Calculated properties

formula  space group  system  measured  theory  result
BiSb3Se2Te4  Pm  -  -  PBE+D3(BJ)  atomic volume 30.2 A^3/atom
Ca$_{2}$In$_{3}$As$_{3}$  #99  -  -  SevenNet-l3i5 (machine-learned potential)  atomic volume 25.9 A^3/atom
TaMoC2  P-6m2  -  -  DFT (PBE)  E$_{form}$ -0.23 eV atom⁻¹
Pb3MgSnS5  I4mm  +2% biaxial strain in the (100) plane  -  DFT-LDA  atomic volume 23.8 A^3/atom
Ge$_{3}$C  #156  +0.8% (0001) biaxial strain  -  GFN1-xTB (tight binding)  atomic volume 18.8 A^3/atom
silver orthoborate (Ag$_{3}$BO$_{3}$)  #167  -0.75% (0001) biaxial strain  unstrained Ag3BO3 (R-3c): volume 13.59 Å³/atom (diffraction)  DFT (PBE)  atomic volume 14.4 A^3/atom
ScTaGa2As2  F222  +1.5% biaxial strain in the (100) plane  -  SevenNet-l3i5 (machine-learned potential)  atomic volume 18.2 A^3/atom
karrooite (magnesium dititanate)  #63  +2% (100) biaxial strain  unstrained MgTi2O5 (Cmcm): band gap 3.6 eV (298 K)  optB88-vdW  computed minimum direct energy gap 2.884 eV